Q: What does r2SCAN+rVV10 give for trigonal Nb2ZrTe6 (P-31m)?
A: The lowest optical phonon at the zone centre (negative if imaginary) is 80.42 cm⁻¹.

Task: estimate the r2SCAN meta-GGA result for cubic Ti3Sb.
Answer: lattice constant a 5.201 Å, density 6.263 g/cm³ and mean distance to the nearest neighbour 2.677 Å
Experimentally, it has a = 5.223 Å (A15).

Task: estimate the HSE06 hybrid DFT result for cubic AlZnAgSc (F-43m) (+3% (001) biaxial strain, out-of-plane dimension fixed).
Answer: lowest optical phonon at the zone centre (negative if imaginary) 106.2 cm⁻¹

Q: What does r2SCAN+D3(BJ)-ATM give for monoclinic Sr2Ba2AsSbBr2 (P2/m)?
A: The volume is 37.7 Å³ per atom.

Q: What does r2SCAN meta-GGA give for monoclinic Sn2Cd2AsP3 (C2)?
A: The formation energy is -0.18 eV per atom.

Q: What does PBEsol+U give for monoclinic gadolinium disilicate (Gd2Si2O7) (C2/m) ((100) biaxial strain, ε = +1.5%)?
A: The largest spin moment on one atom is 6.848 μB.

Q: What does PET-OMat-S+D3(BJ) (machine-learned potential) give for tetragonal ordered CaS0.5Se0.5 (P4/mmm)?
A: The volume is 23.9 Å³ per atom.

Task: estimate the PET-OMAD-S (machine-learned potential) result for Mg2Si (Fm-3m) (-1.5% biaxial strain in the (110) plane).
Answer: volume 20.6 Å³ per atom
In experiments on unstrained Mg2Si (Fm-3m), the volume is 21.34 Å³/atom (diffraction).

Task: estimate the rVV10 result for ZrSn2S2Se4 (P3m1) (+1.2% uniaxial strain along [0001]).
Answer: calculated smallest direct gap 0.750 eV

Task: estimate the r2SCAN meta-GGA result for tetragonal InK3I4 (I4/mmm) ([100] axis strained by +3%, remaining dimensions unchanged).
Answer: energy relative to the unstrained cell 3.483 meV/atom and uniaxial stress, positive in tension 0.782 GPa

Task: estimate the SCAN result for B19 IrW ((100) biaxial strain, ε = +0.75%).
Answer: density of states within about 0.2 eV of the Fermi level 0.577 states/eV per atom, mean Fermi velocity 5.993 10⁵ m/s, energy relative to the unstrained cell 3.605 meV/atom and mean in-plane stress, positive in tension 5.588 GPa

Q: What does DFT (PBEsol) give for tetragonal ordered Ba0.5Ca1.5Zn (P4mm) (with the lattice vectors of BaSr3Zn2) (remark: without LO-TO splitting)?
A: The highest zone-center phonon is 141 cm⁻¹.

Task: estimate the r2SCAN meta-GGA result for trigonal AlInNSb (P3m1).
Answer: formation energy -0.09 eV per atom

Q: What does HSE06 hybrid DFT give for CuTl3Sb2Te2 (P-4m2)?
A: The formation energy is -0.07 eV per atom.

Task: estimate the GW (G0W0@r2SCAN) result for monoclinic Cd2MgSeTe2 (Cm) (pressurized to 2 GPa).
Answer: calculated smallest direct gap 2.347 eV

Task: estimate the HISS+SOC result for orthorhombic CaBa3SbTe2Cl (Immm) (remark: doubtful: it includes the strain energy of another functional's geometry).
Answer: energy of mixing from Ba4SbTe2Cl and Ca4SbTe2Cl in the I4/mmm structure 38.10 meV/atom